Task: estimate the r2SCAN meta-GGA result for Y8N7 [Fm-3m].
Answer: computed band gap 0.00 eV

Task: estimate the HSE06 hybrid DFT result for SbAsTe3 [C2/m].
Answer: computed band gap 0.84 eV

When YCo2 (Fd-3m) is measured, the volume is 15.65 Å³/atom (diffraction).
Q: What does r2SCAN meta-GGA give for cubic Laves phase YCo2 [Fd-3m] (no spin)?
A: The volume is 14.6 Å³/atom.

Q: What does r2SCAN+rVV10 give for Li4ZnP2 [Cc]?
A: The bulk modulus is 53 GPa.

Task: estimate the r2SCAN+rVV10 result for LaBe2B2O6F [Pmn2_1].
Answer: net magnetic moment 0.00 μB/atom

Q: What does r2SCAN, intrinsic part, bands filled at 300 K give for ThBiSb [I4/mmm]?
A: The spin Hall conductivity in r2SCAN with the spin along its own flow is 243 ħ/e S/cm and the spin Hall conductivity in r2SCAN is 111 ħ/e S/cm.

Task: estimate the r2SCAN meta-GGA result for CsBaTaWO6 [F-43m].
Answer: largest atomic moment 0.58 μB, magnetisation 0.00 T, size of the spin polarisation at Fermi level 0.00 % and lead of parallel spins over the best other order -10 meV per magnetic atom

Q: What does r2SCAN meta-GGA give for Ta3Zn2Al10 [C2/m]?
A: The ratio of the second-greatest to the greatest of the three principal plasma energies is 0.94, the share of sunlight that a flat surface absorbs is 44 %, the transmittance of daylight through a film 10 nm thick is 12 %, the plasmonic quality −ε1/ε2 at 633 nm is 0.00, the reflectance at 633 nm is 57 % and the contrast of the reflectance between polarisations at 633 nm is 7 points.

Task: estimate the r2SCAN meta-GGA result for SrLaAlSiO6 [F-43m] (temperature: 300).
Answer: lattice thermal conductivity in its best direction at 300 K by the Boltzmann equation in r2SCAN 13.16 W/(m K), mean lattice thermal conductivity with one isotope of each element at 300 K by the Boltzmann equation in r2SCAN 13.26 W/(m K), share of the heat-carrying phonons' scattering that is by four-phonon collisions at 300 K by the Boltzmann equation in r2SCAN 5.0 %, free path beyond which half of the heat is carried at 300 K by the Boltzmann equation in r2SCAN 36.8 nm, lattice thermal conductivity along a at 300 K by the Boltzmann equation in r2SCAN 13.16 W/(m K) and lattice thermal conductivity along b at 300 K by the Boltzmann equation in r2SCAN 13.16 W/(m K)

Task: estimate the r2SCAN meta-GGA result for rhenium triiodide(01-12) [R-3m].
Answer: surface energy 0.01 J/m2

Task: estimate the HSE06+D3 result for Mg3SnGe2S6 [P-3m1].
Answer: formation energy -0.96 eV/atom

Q: What does r2SCAN+rVV10 give for Cu2SiTe3 [Cc]?
A: The net magnetic moment is 0.00 μB/atom.

Task: estimate the Boltzmann equation in PET-MAD, on a structure that the potential relaxed and DFT didn't result for CdS2 [Pa-3] (temperature: 300).
Answer: mean lattice thermal conductivity at 300 K by the Boltzmann equation in a learned potential 3.00 W/(m K), lattice thermal conductivity in its best direction at 300 K by the Boltzmann equation in a learned potential 3.00 W/(m K), lattice thermal conductivity in its worst direction at 300 K by the Boltzmann equation in a learned potential 3.00 W/(m K), ratio of the best direction's lattice thermal conductivity to the worst's at 300 K by the Boltzmann equation in a learned potential 1.00, mean lattice thermal conductivity with one isotope of each element at 300 K by the Boltzmann equation in a learned potential 3.02 W/(m K) and mean width of the phonons, as a share of their frequency, at 300 K by the Boltzmann equation in a learned potential 3.60 %

Task: estimate the r2SCAN+rVV10 result for Ba3ZrS5 [P4/mmm].
Answer: static dielectric constant 34.0

Task: estimate the r2SCAN+rVV10 result for Lu2PtC [Cmcm].
Answer: density 13.28 g/cm³, energy above competing phases 120 meV/atom, cohesive energy 6.58 eV/atom and states at Fermi level 0.30 per eV per atom

Task: estimate the r2SCAN+U result for K5CuO4(0 1 0) [P2_1/c].
Answer: surface energy 0.42 J/m2